InNi₂Lu₂ [P4/mbm]; r2SCAN; mean atomic volume: 18.6 A^3/atom
FeSmC₂ [Amm2]; r2SCAN; mean atomic volume: 13.1 A^3/atom
Lu2Sc2Zr3O12 [P1]; r2SCAN; mean atomic volume: 12.2 A^3/atom
KHSO₄ [P2₁2₁2₁]; r2SCAN+rVV10; mean atomic volume: 13.0 A^3/atom; vs experimental value: KHSO4 (Pbca): volume = 13.95 Å³/atom (diffraction)
Eu₅SiO₄Cl₆ [C2/c]; r2SCAN; mean atomic volume: 21.0 A^3/atom; vs experimental value: volume = 21.33 Å³/atom (diffraction)
Mg₃Cu₂S₄ [R3̄m]; r2SCAN; mean atomic volume: 16.4 A^3/atom
ZrOSe [P4/nmm]; r2SCAN+rVV10; mean atomic volume: 17.0 A^3/atom
Nb₉Ti₄ [I4/m]; r2SCAN; mean atomic volume: 17.7 A^3/atom
BiK₂IO₆ [Fm3̄m]; PBE; mean atomic volume: 15.3 A^3/atom
CuKF₄ [C2/c]; r2SCAN+rVV10; mean atomic volume: 13.2 A^3/atom
PdTl₂Br₆ [Fm3̄m]; r2SCAN+rVV10; mean atomic volume: 29.1 A^3/atom
Mn₂SrKO₅ [Pmc2₁]; r2SCAN; mean atomic volume: 12.6 A^3/atom
CuRbS [P6₃/mmc]; r2SCAN+rVV10; mean atomic volume: 22.8 A^3/atom
Lu2Cu2AgAl [Cmcm], no spin; r2SCAN; mean atomic volume: 17.6 A^3/atom
BeNa₂C₄ [P4₂/nmc]; PBEsol; mean atomic volume: 13.6 A^3/atom
beta-Fe₂O₅P; r2SCAN+rVV10; mean atomic volume: 11.1 A^3/atom; vs experimental value: volume = 11.13 Å³/atom (17 K, diffraction)
CuNa₂Sb [Cmcm]; HSE06; mean atomic volume: 24.9 A^3/atom
Rb₂Te [P6₃/m]; r2SCAN+rVV10; mean atomic volume: 52.2 A^3/atom
beta-FeNaO₂; r2SCAN+U; mean atomic volume: 13.6 A^3/atom; vs experimental value: volume = 13.60 Å³/atom (diffraction)
AlBaBO₄ [I4̄]; r2SCAN; mean atomic volume: 13.7 A^3/atom
Sr2CuFeO4 [P4/mmm]; r2SCAN+rVV10; mean atomic volume: 14.5 A^3/atom
FeMo2O4 [I41/amd]; r2SCAN+U; mean atomic volume: 12.2 A^3/atom
SnTiO₃ [C2/m]; PBE; mean atomic volume: 18.8 A^3/atom
Ga₂Pt₁₂Ba₂Li₃ [C2/m], spin-unpolarized; r2SCAN; mean atomic volume: 17.4 A^3/atom